DFT (r2SCAN) predicts that BaSr₄Pd (C2/c, #15) has a K0 of 12 GPa.

r2SCAN+U gives Mg₆ZnCoO₈ (P4/mmm, #123) a rate of change of the band gap with pressure of -9.1 meV/GPa, a calculated volume deformation potential of the band gap aV of 1.57 eV, a d ln M/d ln V of 0.07 and a K of 173 GPa.

In the lab, La3Rh4Sn13 (Pm-3n) shows a Debye temperature of 234 K (cubic skutterudite-related (Remeika phase), ceramic, calorimetric, specific heat). DFT (r2SCAN) predicts that Remeika phase La₃Rh₄Sn₁₃ (remark: metallic, and in good metals electrons carry most of the heat) has a Pugh ratio (K/G) of 1.77, a longitudinal acoustic velocity of 4.35 km/s, a transverse sound velocity of 2.47 km/s, an average sound velocity of 2.74 km/s, a Debye temp. of 285 K and a minimum lattice thermal conductivity κ_min of 0.63 W/m-K.

r2SCAN+U gives Sr₂Mn₃O₈ (C2/m, #12) a total magnetic moment per atom of 0.00 Bohr magnetons per atom.

DFT (r2SCAN) gives In2Ga4Al (Cmmm) a product of resistivity and electron mean free path along the least favourable axis of 9.16 ×10⁻¹⁶ Ω m².

r2SCAN+rVV10 gives C₁₄H₁₂BBrF₄O₂ (P1̄, #2) an energy separation ΔE to the next valence band of 0.00 eV.

DFT (r2SCAN) gives Mn₃NiRh₄ (Pmmm, #47) a Mn 3d projected DOS at the Fermi level (states/eV per Mn atom) of 0.52, a Ni 3d projected DOS at the Fermi level (states/eV per Ni atom) of 0.78 and a Rh 4d projected DOS at the Fermi level (states/eV per Rh atom) of 0.91.

DFT (r2SCAN) predicts that Fe₂CoSn (F4̄3m, #216) has an average QTAIM atomic volume of Fe of 12.0 Å3, an average QTAIM atomic volume of Co of 12.7 Å3 and an average QTAIM atomic volume of Sn of 16.5 Å3.

DFT (r2SCAN) predicts that ordered Mg₀.₅Cd₀.₅S (P1, #1) has a hole effective mass at 6° from the a axis of 0.59 m₀, a hole mass 7° off the c-axis of 4.6 m₀ and a hole mass 4° off the (010) normal of 13 m₀.

DFT (r2SCAN) predicts that HfNbNiGe₂ (C2/m, #12) has an ωp of 2.46 eV, a Fermi velocity vF (rms) of 2.82 ×10⁵ m/s, a ρ0 × λ of 25.1 ×10⁻¹⁶ Ω m², a plasma frequency along the direction where it is lowest of 2.16 eV, a maximum Drude plasma frequency of 2.81 eV and an electrical resistivity times electron mean free path (ρ·λ) for transport along the best axis of 18.7 ×10⁻¹⁶ Ω m².

r2SCAN+rVV10 gives TiSe5 (Cmcm) an average net Bader charge per Ti atom of 1.65 e and an average net Bader charge per Se atom of -0.33 e.

r2SCAN+rVV10 predicts that EuGdAgTe₃ (P2₁/m, #11) has an EFG tensor eigenvalue Vzz for Ag of 1.76 ×10²¹ V/m², an electric field gradient asymmetry η at the silver nucleus of 0.23, an EFG tensor eigenvalue Vzz for Eu of -5.02 ×10²¹ V/m², an electric field gradient asymmetry η at the europium nucleus of 0.16, a Eu quadrupolar coupling constant CQ (absolute value) of 110 MHz and a highest ν_NQR(Eu) of 32.7 MHz.

r2SCAN+rVV10 gives La₄Bi₂AsN₂ (C2/m, #12) an electron occupation of the 2p subshell per nitrogen atom of 3.8 and an occupied N 2p band centre relative to EF of -1.91 eV.

DFT (r2SCAN) predicts that HfCrAs2 (P-3m1) has an EFG tensor eigenvalue Vzz for Hf of -17.2 ×10²¹ V/m², an electric field gradient asymmetry η at the hafnium nucleus of 0.00, a Hf quadrupolar coupling constant CQ (absolute value) of 1404 MHz, a highest ν_NQR(Hf) of 301 MHz, an EFG tensor eigenvalue Vzz for Cr of -1.54 ×10²¹ V/m² and an electric field gradient asymmetry η at the chromium nucleus of 0.00.

r2SCAN+rVV10 predicts that Li2CdSnSe4 (Pna21) has an EFG tensor eigenvalue Vzz for Cd of -1.38 ×10²¹ V/m², an electric field gradient asymmetry η at the cadmium nucleus of 0.60, an EFG tensor eigenvalue Vzz for Sn of 0.96 ×10²¹ V/m² and an electric field gradient asymmetry η at the tin nucleus of 0.86.

r2SCAN shifted to the HSE06 gap gives Mn(IO₃)₂ (P2₁, #4) a RI (long-wavelength limit) of 2.02, a high-frequency dielectric constant of 4.06, an index of refraction n for 589 nm light of 2.09, an optical anisotropy Δn in the long-wavelength limit of 0.231, a birefringence at a wavelength of 589 nm of 0.263 and a νd of 18.

DFT (r2SCAN) gives Sc₄Pt₃ (R3̄, #148) an average net Bader charge per Sc atom of 1.59 e and an average net Bader charge per Pt atom of -2.12 e.

DFT (r2SCAN) predicts that NiPd₅Zn₆ (Cmmm, #65) (remark: metallic, and in good metals electrons carry most of the heat) has a Pugh ratio (K/G) of 2.80, a longitudinal acoustic velocity of 4.88 km/s, a transverse sound velocity of 2.40 km/s, an average sound velocity of 2.70 km/s, a Debye temp. of 337 K and a minimum lattice thermal conductivity κ_min of 0.95 W/m-K.

DFT (r2SCAN) predicts that CoIr₂Pd (R3̄m, #166) has an ωp of 6.01 eV, a Fermi velocity vF (rms) of 3.88 ×10⁵ m/s, a ρ0 × λ of 6.54 ×10⁻¹⁶ Ω m², a plasma frequency along the direction where it is lowest of 3.63 eV, a maximum Drude plasma frequency of 6.90 eV and an electrical resistivity times electron mean free path (ρ·λ) for transport along the best axis of 5.39 ×10⁻¹⁶ Ω m².

DFT (r2SCAN) gives PdAu₂In₂ (R3̄m, #166) a spectral width of the hyperbolic regime of 0.00 eV and an average imaginary part of the interband relative permittivity (800–2500 nm) of 11.

DFT (r2SCAN) predicts that Ag5AlF8 (I-4) has an energy separation ΔE to the next valence band of 0.32 eV.

r2SCAN+rVV10 shifted to the HSE06 gap predicts that KLaIn₂Br₆ (R3, #146) has a n(E ⊥ c) at 589 nm of 2.00 and a refractive index for 589 nm light polarised parallel to the c-axis of 1.97.

r2SCAN+rVV10 shifted to the HSE06 gap gives K3LaBi2S6 (C2/m) a refractive index along c* at a wavelength of 589 nm of 2.54, a nb(589 nm) of 2.81 and a refractive index at 589 nm for light polarized along a of 2.81.

r2SCAN+rVV10 gives C18H28N4O2S2Si (P-1) a shear modulus of elasticity of 5.8 GPa, a Young's modulus E of 14.8 GPa, a Poisson's ratio σ of 0.29, a D_calc of 1.38 g/cm^3, a K of 11.5 GPa and a universal anisotropy of 2.0.